Simulation summary

Formula, Symmetry, Case, expt., Method, Result
Hf₄GeP, "P4/mcc, no. 124", -, -, DFT (r2SCAN), Hf 5d PDOS at EF (states/eV/Hf atom) 0.38; Ge 4s PDOS at EF (states/eV/Ge atom) 0.005; Ge 4p PDOS at EF (states/eV/Ge atom) 0.070; P 3p PDOS at EF (states/eV/P atom) 0.087
FeScIrO₆, "P3̄1c, no. 163", -, -, r²SCAN+U, incompressibility 179 GPa
Rh₅GaAl₂, "Pbam, no. 55", -, -, DFT (r2SCAN), plasma energy ħω_p 2.82 eV; rms band velocity at the Fermi level 2.68 ×10⁵ m/s; interconnect figure of merit ρλ 17.9 ×10⁻¹⁶ Ω m²; minimum plasma frequency 2.21 eV; highest plasma frequency ωp in any direction 3.31 eV; resistivity scaling figure of merit ρλ for the best axis 13.6 ×10⁻¹⁶ Ω m²
Na2Ca3PaS6, C2/m, -, -, DFT (r2SCAN), magnetic moment per atom 0.08 μB per atom
K₂CdPH, "P2₁/m, no. 11", -, -, DFT (r2SCAN), convex hull distance ΔE_hull 2 meV atom⁻¹; cohesive energy Ec 2.10 eV per atom; crystal density 3.05 g/cm³
Ag₂Mn₃Cl₈, "R3̄m, no. 166", -, -, r²SCAN+U, me* 0.41 m₀
vanadinite (Pb₅V₃O₁₂Cl), -, -, volume = 16.11 Å³/atom (diffraction), DFT (r2SCAN), cell volume per atom 16.3 Å³/atom
KCoAu₃(CN)₆, "P312, no. 149", -, -, DFT (r2SCAN), magnetic moment per atom 0.18 μB per atom
C₂₄H₂₂N₄O₈S₂, "P1̄, no. 2", -, -, r²SCAN+rVV10, average Bader volume of C 10.0 Å3; average Bader volume of H 4.9 Å3; average Bader volume of O 18.9 Å3; average Bader volume of N 14.1 Å3; average Bader volume of S 5.8 Å3
Rb₂ZnSi₂O₆, "C222₁, no. 20", -, -, DFT (r2SCAN), 2p orbital population per O atom (occupied states) 5.2; occupied O 2p band centre relative to the VBM -2.40 eV
MnZrSnO₆, "P4₂nm, no. 102", -, -, r²SCAN+U shifted to the HSE06 gap, "static index of refraction (electronic only) 2.24; optical permittivity ε_opt 5.02; refractive index at 589 nm 2.34; long-wavelength Δn 0.117; birefringence at 589 nm 0.118; E_onset (direct absorption, α = 1/μm) 3.45 eV"
CaHfIr₂Al, "I4̄m2, no. 119", -, -, DFT (r2SCAN), "real part of the dielectric function at 633 nm 2.2; optical dielectric constant (imaginary part, 633 nm) 17"
Co₅Ir, "C2/m, no. 12", iridium-193 Mössbauer spectra, -, DFT (r2SCAN), Ir isomer shift relative to Ir metal 0.85 mm/s
Sc₃Bi₂Sb, "Immm, no. 71", -, -, r²SCAN+rVV10, imaginary part of the interband dielectric function at 0.5 eV 6.6; imaginary part of the interband dielectric function at 0.75 eV 5.9; imaginary part of the interband dielectric function at 1 eV 14; imaginary part of the interband dielectric function at 1.25 eV 17; imaginary part of the interband dielectric function at 1.5 eV 18; imaginary part of the interband dielectric function at 2 eV 17
Ba3Ag2Sn2, C2/m, -, -, DFT (r2SCAN), "real part of the dielectric function at 633 nm 3.2; optical dielectric constant (imaginary part, 633 nm) 15"
Sc₅FeCu₄, "P4/mmm, no. 123", -, -, DFT (r2SCAN), magnetization 0.090 T; spin polarization at EF -21 %
Ba4GeBr4, C2/m, -, -, r²SCAN+rVV10, electron density-of-states effective mass 0.60 m₀; effective conduction band density of states (300 K) 1.2e+19 cm^-3; energy distance from the lowest conduction band to the next 0.87 eV; mh 1.7 m₀; valence band DOS mass 3.7 m₀; effective density of states at the valence band edge at 300 K 1.8e+20 cm^-3
C2H9N5O7, P-1, -, -, hybrid DFT (HSE06), calculated min. direct gap 3.02 eV; calculated fundamental gap including spin–orbit effects 2.95 eV
beta-cupric pyrophosphate, -, -, -, DFT (r2SCAN), Vzz at the Cu nucleus -15.7 ×10²¹ V/m²; EFG asymmetry parameter η at the Cu site 0.04; magnitude of CQ(Cu) 83.6 MHz; highest NQR transition frequency for Cu 41.8 MHz; Vzz at the P nucleus 6.33 ×10²¹ V/m²; EFG asymmetry parameter η at the P site 0.30
Ag4SeF, P21/m, -, -, DFT (r2SCAN), density of states at the Fermi level 0.25 per eV per atom
Mn₂(TeO₃)Br₂, "P2₁/m, no. 11", -, -, r²SCAN+U+rVV10, O–Te nearest-neighbor distance 1.88 Å; Mn–O nearest-neighbor distance 2.10 Å; Mn–Br nearest-neighbor distance 2.60 Å
LaNi₂Al₉, "P6/mmm, no. 191", -, -, DFT (r2SCAN), 3p orbital population per Al atom (occupied states) 2.2; centroid of the occupied Al 3p PDOS (EF = 0) -4.21 eV
Ba₂PdGa₇, "P4̄m2, no. 115", -, -, DFT (r2SCAN), bare intraband plasma frequency ħω_p 4.07 eV; lowest bare plasma energy over all polarisations 3.18 eV; energy of the lowest-lying plasmon 11.96 eV; plasmonic quality factor −ε1/ε2 at 633 nm 0.15; absorptance averaged over the solar spectrum in the opaque limit 39 %; daylight transmission at 10 nm thickness 20 %
DyPdAl, "Pnma, no. 62", -, -, DFT (r2SCAN), small-sphere absorption in water over the 400–700 nm range 20 μm²/μm³; small-sphere absorption in water over the 700–1350 nm range 4.5 μm²/μm³